First-principles data

We ran MACE-MPA-0 (machine-learned potential) on Be$_{3}$MgO$_{4}$ [Amm2] and found that its compression modulus is 156 GPa.
We ran mBJ on chalcopyrite lithium indium telluride and found that its calculated E$_{g}$^dir is 2.172 eV. Measurements on it find a band gap of 1.5 eV (tetragonal, direct).
We ran PET-OMat-S (machine-learned potential) on a sheet of InSbSeTe2 and found that its frequency of the lowest Γ-point optical mode (negative values denote imaginary frequencies) is 15.74 cm⁻¹.
When SnMgTe$_{2}$ [R$\bar{3}$m] is calculated with PET-OMat-S (machine-learned potential), the mean atomic volume is 30 Å^3/atom.
When In$_{3}$AlAs$_{4}$ [Cm] is calculated with optB86b-vdW, the calculated E$_{gap}$ is 0.0 eV.
We ran PBEsol on TlCu$_{2}$TaS$_{4}$ [Ama2] and found that its a is 7.286 Å, its lattice parameter b is 17.96 Å, its lattice parameter c is 5.474 Å, its crystal density is 5.941 g/cm³, its average nearest-neighbor distance ⟨d$_{NN}$⟩ is 2.401 Å and its smallest first-neighbour distance of thallium is 3.123 Å. As measured, it has a = 7.387, b = 18.092, c = 5.523 Å (diffraction, on the paper's own axes).
When InGa3TeSe3 [P3m1] (+3% uniaxial strain along [11-20], other dimensions held) is calculated with PET-OMat-S+D3(BJ) (machine-learned potential) (remark: without LO-TO splitting), the highest phonon wavenumber at q = 0 (without LO–TO splitting) is 280 cm⁻¹.
When Fe$_{2}$Au$_{3}$Ni$_{3}$ [P$\bar{4}$m2] is calculated with MACE-MPA-0 (machine-learned potential) (remark: without LO-TO splitting), the highest phonon wavenumber at q = 0 (without LO–TO splitting) is 214 cm⁻¹.